K$_{2}$SnCl$_{2}$F$_{4}$ (space group I4/mmm) / r²SCAN / shear modulus of elasticity: 5.2 GPa / E: 14.2 GPa / Poisson's ratio ν: 0.38 / calculated density: 2.73 g/cc / bulk modulus under hydrostatic loading: 18.8 GPa / A$_{U}$: 1.3
Mn2CuAl3 (space group P4/mmm) / r²SCAN / shear modulus of elasticity: 73.7 GPa / E: 181 GPa / Poisson's ratio ν: 0.23 / calculated density: 5.21 g/cc / bulk modulus under hydrostatic loading: 110 GPa / A$_{U}$: 1.8
LaY$_{7}$ (space group Fm$\bar{3}$m) / r²SCAN / shear modulus of elasticity: 21.9 GPa / E: 54.5 GPa / Poisson's ratio ν: 0.24 / calculated density: 4.64 g/cc / bulk modulus under hydrostatic loading: 35.5 GPa / A$_{U}$: 1.3
ScAl$_{3}$C$_{3}$ (space group P6$_{3}$/mmc) / r²SCAN / shear modulus of elasticity: 151 GPa / E: 352 GPa / Poisson's ratio ν: 0.17 / calculated density: 3.32 g/cc / bulk modulus under hydrostatic loading: 176 GPa / A$_{U}$: 0.04
WNiB (space group Pnma) / r²SCAN / shear modulus of elasticity: 178 GPa / E: 453 GPa / Poisson's ratio ν: 0.28 / calculated density: 13.7 g/cc / bulk modulus under hydrostatic loading: 335 GPa / A$_{U}$: 0.25
La$_{3}$Cu$_{4}$Ge$_{4}$ (space group Immm) / r²SCAN / shear modulus of elasticity: 53.4 GPa / E: 134 GPa / Poisson's ratio ν: 0.25 / calculated density: 7.18 g/cc / bulk modulus under hydrostatic loading: 90.6 GPa / A$_{U}$: 0.08
GaZrSbO$_{6}$ (space group P4$_{2}$nm) / r²SCAN / shear modulus of elasticity: 102 GPa / E: 263 GPa / Poisson's ratio ν: 0.29 / calculated density: 6.08 g/cc / bulk modulus under hydrostatic loading: 207 GPa / A$_{U}$: 1.1
Yb$_{2}$Pb (space group P6$_{3}$/mmc) / r²SCAN / shear modulus of elasticity: 25.9 GPa / E: 64.2 GPa / Poisson's ratio ν: 0.24 / calculated density: 10.5 g/cc / bulk modulus under hydrostatic loading: 40.5 GPa / A$_{U}$: 0.32
YSe3 (space group C2) / r2SCAN+rVV10 / shear modulus of elasticity: 14.5 GPa / E: 38.2 GPa / Poisson's ratio ν: 0.32 / calculated density: 4.96 g/cc / bulk modulus under hydrostatic loading: 33.7 GPa / A$_{U}$: 3.5
Mg$_{4}$RhGa (space group I4/mcm) / r²SCAN / shear modulus of elasticity: 19.2 GPa / E: 52.2 GPa / Poisson's ratio ν: 0.36 / calculated density: 3.89 g/cc / bulk modulus under hydrostatic loading: 62.5 GPa / A$_{U}$: 12
SrSn(PO$_{4}$)$_{2}$ (space group C2/m) / r²SCAN / shear modulus of elasticity: 46.9 GPa / E: 116 GPa / Poisson's ratio ν: 0.24 / calculated density: 4.12 g/cc / bulk modulus under hydrostatic loading: 64.0 GPa / A$_{U}$: 0.91 [experimental value: SrSn(PO4)2 (C2/c): density 4.146 g/cm³ (single crystal, 298 K, X-ray density, single-crystal X-ray diffraction)]
ordered Ba$_{0.8125}$Sr$_{0.1875}$ (space group Amm2) / r²SCAN / shear modulus of elasticity: 6.2 GPa / E: 15.2 GPa / Poisson's ratio ν: 0.22 / calculated density: 3.27 g/cc / bulk modulus under hydrostatic loading: 9.1 GPa / A$_{U}$: 0.29
AlTi4N2S (space group P-6m2) / r²SCAN / shear modulus of elasticity: 120 GPa / E: 292 GPa / Poisson's ratio ν: 0.22 / calculated density: 4.58 g/cc / bulk modulus under hydrostatic loading: 172 GPa / A$_{U}$: 0.11
CoGaCrO$_{4}$ (space group P4$_{1}$22) / r2SCAN+U / shear modulus of elasticity: 80.8 GPa / E: 213 GPa / Poisson's ratio ν: 0.32 / calculated density: 5.56 g/cc / bulk modulus under hydrostatic loading: 194 GPa / A$_{U}$: 0.56
Ti2NbSi2 (space group P4/mbm) / r²SCAN / shear modulus of elasticity: 110 GPa / E: 270 GPa / Poisson's ratio ν: 0.23 / calculated density: 5.30 g/cc / bulk modulus under hydrostatic loading: 163 GPa / A$_{U}$: 0.32
Zr$_{2}$As$_{3}$Se (space group P4mm) / r²SCAN / shear modulus of elasticity: 64.2 GPa / E: 163 GPa / Poisson's ratio ν: 0.27 / calculated density: 6.90 g/cc / bulk modulus under hydrostatic loading: 116 GPa / A$_{U}$: 0.20
Sr2Ag2BiP (space group P3m1) / r2SCAN+rVV10 / shear modulus of elasticity: 29.7 GPa / E: 74.0 GPa / Poisson's ratio ν: 0.25 / calculated density: 6.63 g/cc / bulk modulus under hydrostatic loading: 45.0 GPa / A$_{U}$: 0.38
BaNb$_{2}$O$_{3}$(PO$_{4}$)$_{2}$ (space group R$\bar{3}$m) / r²SCAN / shear modulus of elasticity: 52.7 GPa / E: 131 GPa / Poisson's ratio ν: 0.25 / calculated density: 3.95 g/cc / bulk modulus under hydrostatic loading: 79.4 GPa / A$_{U}$: 0.80
EuZnGe (space group P63/mmc) / r²SCAN / shear modulus of elasticity: 44.4 GPa / E: 105 GPa / Poisson's ratio ν: 0.19 / calculated density: 7.06 g/cc / bulk modulus under hydrostatic loading: 52.9 GPa / A$_{U}$: 0.56
Eu5Rh2 (space group C2/c) / r²SCAN / shear modulus of elasticity: 15.8 GPa / E: 41.3 GPa / Poisson's ratio ν: 0.30 / calculated density: 7.78 g/cc / bulk modulus under hydrostatic loading: 34.8 GPa / A$_{U}$: 0.31
TaV$_{2}$P (space group Cmcm) / r²SCAN / shear modulus of elasticity: 120 GPa / E: 307 GPa / Poisson's ratio ν: 0.27 / calculated density: 9.39 g/cc / bulk modulus under hydrostatic loading: 227 GPa / A$_{U}$: 0.05
Ca$_{3}$Pd$_{2}$P$_{4}$ (space group C2/m) / r²SCAN / shear modulus of elasticity: 46.0 GPa / E: 117 GPa / Poisson's ratio ν: 0.27 / calculated density: 4.36 g/cc / bulk modulus under hydrostatic loading: 79.8 GPa / A$_{U}$: 0.57
AgScW$_{2}$O$_{8}$ (space group C2/c) / r²SCAN / shear modulus of elasticity: 44.0 GPa / E: 118 GPa / Poisson's ratio ν: 0.35 / calculated density: 7.29 g/cc / bulk modulus under hydrostatic loading: 126 GPa / A$_{U}$: 1.1
AgAu5Si (space group P4/mmm) / r²SCAN / shear modulus of elasticity: 28.3 GPa / E: 79.3 GPa / Poisson's ratio ν: 0.40 / calculated density: 15.1 g/cc / bulk modulus under hydrostatic loading: 135 GPa / A$_{U}$: 0.16
C$_{28}$H$_{16}$Cd$_{2}$N$_{4}$O$_{8}$ (space group P$\bar{1}$) / r2SCAN+rVV10 / shear modulus of elasticity: 10.0 GPa / E: 26.8 GPa / Poisson's ratio ν: 0.34 / calculated density: 2.13 g/cc / bulk modulus under hydrostatic loading: 12.7 GPa / A$_{U}$: 13
HoRhIn$_{5}$ (space group P4/mmm) / r²SCAN / shear modulus of elasticity: 38.8 GPa / E: 100 GPa / Poisson's ratio ν: 0.29 / calculated density: 8.84 g/cc / bulk modulus under hydrostatic loading: 80.7 GPa / A$_{U}$: 0.09
Sr$_{2}$Rh$_{3}$IrAs$_{4}$ (space group P$\bar{4}$m2) / r²SCAN / shear modulus of elasticity: 44.2 GPa / E: 118 GPa / Poisson's ratio ν: 0.34 / calculated density: 8.67 g/cc / bulk modulus under hydrostatic loading: 121 GPa / A$_{U}$: 0.49
Ba8Zr3Sb4O24 (space group I4/mmm) / r²SCAN / shear modulus of elasticity: 86.0 GPa / E: 214 GPa / Poisson's ratio ν: 0.24 / calculated density: 6.52 g/cc / bulk modulus under hydrostatic loading: 138 GPa / A$_{U}$: 0.01
C$_{3}$H$_{3}$O$_{3}$N$_{2}$Br (space group P2$_{1}$/m) / r2SCAN+rVV10 / shear modulus of elasticity: 7.4 GPa / E: 18.7 GPa / Poisson's ratio ν: 0.27 / calculated density: 2.36 g/cc / bulk modulus under hydrostatic loading: 12.0 GPa / A$_{U}$: 4.2
spiroffite-type Co$_{2}$Te$_{3}$O$_{8}$ / r2SCAN+U / shear modulus of elasticity: 29.1 GPa / E: 73.9 GPa / Poisson's ratio ν: 0.27 / calculated density: 5.46 g/cc / bulk modulus under hydrostatic loading: 53.0 GPa / A$_{U}$: 0.57 [experimental value: bulk modulus 40 GPa (powder, synchrotron X-ray diffraction in neon)]
Ga2TeSe2 (space group I41md) / r2SCAN+rVV10 / shear modulus of elasticity: 19.9 GPa / E: 48.3 GPa / Poisson's ratio ν: 0.21 / calculated density: 4.99 g/cc / bulk modulus under hydrostatic loading: 27.8 GPa / A$_{U}$: 0.26
BaCrSeO$_{6}$ (space group C2) / r²SCAN / shear modulus of elasticity: 42.2 GPa / E: 112 GPa / Poisson's ratio ν: 0.33 / calculated density: 4.89 g/cc / bulk modulus under hydrostatic loading: 104 GPa / A$_{U}$: 2.4